- CaCsH3 (space group Pm-3m, no. 221), -1% equibiaxial strain in (111): DFT-LDA length of lattice vector a 4.447 Å, mass per unit volume 3.325 g cm⁻³, mean nearest-neighbour distance 2.404 Å, shortest H nearest-neighbour distance 2.223 Å, maximum distance from H to its first-shell neighbors 2.223 Å, strain along the (111) plane normal 0.520 % [measured: unstrained CaCsH3 (cubic perovskite, Pm-3m): a = 4.617 Å (298 K, XRD)]
- ReSTe, two-dimensional crystal: revPBE (remark: doubtful) electron work function 3.72 eV
- MnP-type SnPd, +1% equibiaxial strain in (010): MACE-MPA-0 (machine-learned potential) E(ε) − E(0) 0.561 meV atom⁻¹, mean in-plane normal stress in the tension-positive convention 0.451 GPa
- sinoite (Si2N2O), -3% biaxial strain parallel to (010), zero out-of-plane strain: DFT (PBEsol) E(ε) − E(0) 22.06 meV atom⁻¹, mean in-plane normal stress in the tension-positive convention -9.893 GPa
- V2TiHfO8 (space group Cmm2, no. 35), -1% equibiaxial strain in (010): DFT (PBEsol) atomic volume 10.3 Å³/atom
- Li3Ag2F5 (space group I4/mmm, no. 139), 1.5 GPa: DFT (PBEsol) (remark: doubtful) DOS within ~0.2 eV of E_F 0.224 states/eV per atom
- AuLi4F5 (space group R-3m, no. 166): DFT (PBE) mass per unit volume 5.527 g cm⁻³, mean nearest-neighbour distance 2.080 Å, length of lattice vector a 2.889 Å, lattice parameter c 39.88 Å, ⟨d_NN⟩ (Au site, 6-fold coordination) 2.622 Å
- SnSi5Ge6 (space group C2, no. 5), -1% equibiaxial strain in (010): DFT (PBE) (remark: doubtful) electron effective mass 0.14 m₀
- TaScO4 (space group Pnc2, no. 30), under uniaxial strain of -0.8% in the [001] direction: DFT (PBEsol) atomic volume 11.5 Å³/atom
- AlGaIn2P4 (space group R3m, no. 160), with the lattice vectors of In2GaAlAs4: DFT-LDA electron effective mass 0.04 m₀
- Sc2GaAlO6 (space group Cm): r2SCAN meta-GGA atomic volume 11.0 Å³/atom
- Pt2Mo-type Ni2V (space group Immm, no. 71): r2SCAN meta-GGA (remark: without LO-TO splitting) highest Γ-point phonon frequency 280 cm-1
- SnSi3O8 (space group Cmmm), +2.4% uniaxial strain along [100]: DFT (PBEsol) E(ε) − E(0) 6.773 meV atom⁻¹, uniaxial stress (tension positive) 10.35 GPa
- Al5BN3P3 (space group Cm): DFT (PBEsol) average distance from the Al site to its first coordination shell 2.117 Å
- Sb (space group P63/mmc, no. 194): DFT (PBEsol) atomic volume 26.1 Å³/atom [measured: volume 25.11 Å³/atom (diffraction)]
- Ga3AlB2N6 (space group Amm2), at 1 GPa: vdW-DF-cx atomic volume 11.8 Å³/atom
- Ru2NbTa (space group P4/mmm, no. 123), +1.5% equibiaxial strain in (100): PET-OMat-S (machine-learned potential) E(ε) − E(0) 8.129 meV atom⁻¹, mean in-plane normal stress in the tension-positive convention 5.377 GPa
- Zr4CN3 (space group Pm-3m, no. 221): TPSS atomic volume 12.3 Å³/atom
- VTi3O8 (space group C222, no. 21): r2SCAN meta-GGA atomic volume 11.3 Å³/atom
- rutile-type ZrO2: DFT (PBEsol) (remark: without LO-TO splitting) highest Γ-point phonon frequency 769 cm-1 [measured: ZrO2 (monoclinic, P21/c): highest zone-centre phonon 753 cm⁻¹ (powder, Raman spectroscopy)]
- Sn4S5Te2Se, two-dimensional crystal, in-plane strain: +0.5%, biaxial: DFT (PBE) electron work function 5.15 eV
- AlN (space group Fm-3m): HSEsol computed minimum direct band gap 7.210 eV [measured: AlN (F-43m): smallest direct gap 5.93 eV (film, spectroscopic ellipsometry)]
- InCuO2 (space group P3m1, no. 156): DFT (PBE) DOS within ~0.2 eV of E_F 0.446 states/eV per atom, mean carrier speed at the Fermi energy 1.855 10⁵ m/s
- In2Al7Ni6 (space group R3, no. 146), under uniaxial strain of -2.4% in the [1-100] direction: DFT (PBE) atomic volume 14.7 Å³/atom